DFT results

We ran r²SCAN on Cr4Mg2CAs (P-3m1) (remark: doubtful) and found that its volume is 15.5 Å³ per atom.

We ran LDA on tetragonal lanthanum cobalt germanide LaCoGe3 (#107) (+2% biaxial strain in the (001) plane) and found that its volume is 18.1 Å³ per atom. In experiments on unstrained LaCoGe3 (I4mm), the volume is 18.67 Å³/atom (diffraction).